DFT results

PET-OMat-S (machine-learned potential) gives MgRuPd2 in P4/mmm, no. 123 a volume of 15.3 Å³ per atom.
PBEsol predicts that Au in Fm-3m, no. 225 (under uniaxial strain of +1.5% in the [111] direction, other dimensions fixed) has a phonon-limited resistivity at 300 K of 2.6 μΩ cm. Measurements on unstrained Au (fcc, Fm-3m) find a resistivity of 2.2 μΩ cm (293 K).
r²SCAN predicts that V2NbMo in P4/mmm, no. 123 (lattice fixed to that of V2NbFe) has a density of states within about 0.2 eV of the Fermi level of 1.209 states/eV per atom and a mean Fermi velocity of 4.346 10⁵ m/s.
PBEsol predicts that Be2Zn3CdSe2Te4 in C2, no. 5 ([100] axis strained uniaxially by -1%) has an energy relative to the unstrained cell of 0.376 meV/atom and a uniaxial stress, positive in tension of -0.479 GPa.
PBEsol gives RbInGeBr6 in P312, no. 149 a volume of 36.4 Å³ per atom.
HSE06 predicts that alpha-Ti (biaxially strained by -2.4% in the (10-10) plane) has a volume of 16.7 Å³ per atom. In experiments on unstrained Ti (P63/mmc), the volume is 17.66 Å³/atom (diffraction).
PBEsol predicts that CuInSiTe4 in I-4 has a formation energy of -0.13 eV per atom.
HSE06 gives CsRb2I3 in P-3m1 (remark: without LO-TO splitting) a highest zone-center phonon of 85 cm⁻¹.
HSE06 gives GaN in R3m, no. 160 a computed band gap of 3.12 eV. Measurements on GaN (2H, P63mc) find a band gap of 3.39 eV (direct).
PET-OMAD-S+D3(BJ) (machine-learned potential) predicts that Al8PAs5Sb2 in R3m, no. 160 has a formation energy of -0.26 eV per atom.
r2SCAN+D3(BJ) predicts that RaAl2Br6 in R3 (remark: without LO-TO splitting) has a highest zone-center phonon of 457 cm⁻¹.
r²SCAN gives AlTaO4 in C2/c, no. 15 (remark: doubtful) a volume of 9.6 Å³ per atom. Measurements on AlTaO4 (C2/m) find a volume of 11.73 Å³/atom (diffraction).
PBEsol gives cadmoselite (CdSe) ([1-100] axis strained uniaxially by -1%) a volume of 28.1 Å³ per atom. Measurements on unstrained CdSe (P63mc) find a volume of 28.05 Å³/atom (diffraction).
MACE-MPA-0 (machine-learned potential) predicts that LiHfPtAl in F-43m has a longitudinal speed of sound in a polycrystal of 5.026 km/s, a transverse speed of sound in a polycrystal of 2.758 km/s and an elastic Debye temperature of 366.8 K.
r²SCAN predicts that NbRu7 in Fmm2, no. 42 has a phonon-limited resistivity at 300 K of 19.2 μΩ cm.
PBEsol gives Cs2NaTa3O9 in P-3m1 a mean electronic relative permittivity of 5.988, a long-wavelength refractive index (mean over directions) of 2.447 and a birefringence (extraordinary less ordinary index) of -0.006.
HISS+SOC predicts that WMoRu5Ag in Amm2, no. 38 has a density of states within about 0.2 eV of the Fermi level of 0.400 states/eV per atom.
HSE06 gives TlScF6 in R-3, no. 148 a computed band gap of 6.30 eV.
LDA gives CaYAgSe3 in Cmcm, no. 63 (remark: doubtful: it includes the strain energy of another functional's geometry) a formation energy of -1.47 eV per atom.
PET-OMat-S (machine-learned potential) gives ZrSnO4 in Pc (remark: without LO-TO splitting) a highest zone-center phonon of 717 cm⁻¹.
PET-OMat-S (machine-learned potential) gives Cu2ScAlSe4 in I-42m, no. 121 a formation energy of -0.80 eV per atom.
LDA predicts that Cu2ZnSiS2Se2 in Fmm2 (-3% biaxial strain in the (001) plane) has a volume of 18.2 Å³ per atom.
LDA gives KRbZrClI3Br2 in P1, no. 1 an energy of mixing from Rb2ZrClI3Br2 and K2ZrClI3Br2 in the Cm structure of 0.331 meV/atom.
GFN1-xTB (tight binding) predicts that Zr4SeS in C2/m, no. 12 has a volume of 25.7 Å³ per atom.
PBEsol gives Ca2Pd4SiGeBi2 in Amm2 a formation energy of -0.62 eV per atom.
PBEsol predicts that LaAuZnGa2 in I-4m2, no. 119 has a phonon-limited resistivity at 300 K of 17.1 μΩ cm.
PET-MAD-S 1.6 (machine-learned potential) gives Cs2ThAu2Te4 in C2/m, no. 12 a volume of 39.3 Å³ per atom.
HSE06 gives ReFePd in P3m1, no. 156 (remark: not the ground state; doubtful) a bulk modulus of 275 GPa.
r2SCAN+D3(BJ) gives NSe2O in P-1 (at 2 GPa) a lattice constant a of 3.964 Å, a lattice constant b of 7.717 Å, a lattice constant c of 10.10 Å, a density of 4.449 g/cm³, a mean distance to the nearest neighbour of 1.712 Å and a shortest distance from N to its first shell of neighbours of 1.711 Å.
PBEsol predicts that TaNiCu in P-6m2 (remark: without LO-TO splitting) has a highest zone-center phonon of 287 cm⁻¹.
r²SCAN predicts that Pb2GeSi7 in Imm2, no. 44 has a volume of 23.7 Å³ per atom.
BLYP predicts that KLi2VO4 in I-42m, no. 121 (remark: doubtful: it includes the strain energy of another functional's geometry) has a formation energy of -2.44 eV per atom.